| Crystal | Symmetry | Functional | Result | expt. |
|---|---|---|---|---|
| silver chromium diselenide | R-3m, #166 | hybrid DFT (HSE06) | calculated band gap E_g 1.24 eV | AgCrSe2 (ordered layered phase, R3m): band gap 0.5 eV (single crystal, optical conductivity from reflectivity) |
| C3S2Cl4 | P21/c, #14 | r²SCAN+rVV10 shifted to the HSE06 gap | long-wavelength refractive index 1.99; ε_∞ 3.97; refractive index n (λ = 589 nm) 2.10; optical birefringence (λ → ∞) 0.549; optical birefringence at 589 nm 0.655; direct-transition absorption onset at α = 1 × 10⁴ cm⁻¹ 2.72 eV | - |
| Ca2Sn3Bi3 | P-62m, #189 | r²SCAN+rVV10 | unscreened Drude ħω_p 3.19 eV; smallest principal Drude plasma energy ħω_p 2.72 eV; lowest plasmon energy ħω_pl 13.21 eV; α_s (opaque sample) 42 %; daylight transmittance of a 10 nm film 10 %; width of the hyperbolic frequency range 0.00 eV | - |
| Sc3MgN | C2/m, #12 | DFT (r2SCAN) | stiffness coefficient c11 151 GPa; stiffness coefficient c12 30.3 GPa; stiffness coefficient c13 16.3 GPa; stiffness coefficient c22 164 GPa; stiffness coefficient c23 44.8 GPa; stiffness coefficient c33 177 GPa | - |
| Ba2ZnZrSe5 | Cmc21, #36 | r²SCAN+rVV10 | E_above_hull 24 meV per atom; atomisation energy per atom 4.64 eV/atom; density 5.49 g/cm³ | - |
| HfZr2TaN | P4/mmm | DFT (r2SCAN) | electric field gradient V_zz at Hf -29.8 ×10²¹ V/m²; electric field gradient asymmetry η at the hafnium nucleus 0.00; Hf quadrupolar coupling constant C_Q (absolute value) 2425 MHz; position of the highest-frequency peak in the hafnium NQR spectrum 520 MHz; electric field gradient V_zz at Zr -10.5 ×10²¹ V/m²; electric field gradient asymmetry η at the zirconium nucleus 0.02 | - |
| NaCuCdSe2 | P2/c | r²SCAN shifted to the HSE06 gap | calculated energy difference ΔE (absorption onset minus band gap) 0.69 eV; direct-transition absorption onset at α = 10 × 10⁴ cm⁻¹ 3.39 eV; direct-transition absorption coefficient α(589 nm) 0.00 per μm; η_max of an ideal 0.5 μm thick solar cell (direct transitions only) 2.9 % | - |
| Bi3ScS6 | R-3, #148 | r²SCAN shifted to the HSE06 gap with spin–orbit coupling | long-wavelength refractive index 3.21; ε_∞ 10.3; refractive index n (λ = 589 nm) 4.23; optical birefringence (λ → ∞) 0.175; optical birefringence at 589 nm 0.411; direct-transition absorption onset at α = 1 × 10⁴ cm⁻¹ 1.91 eV | - |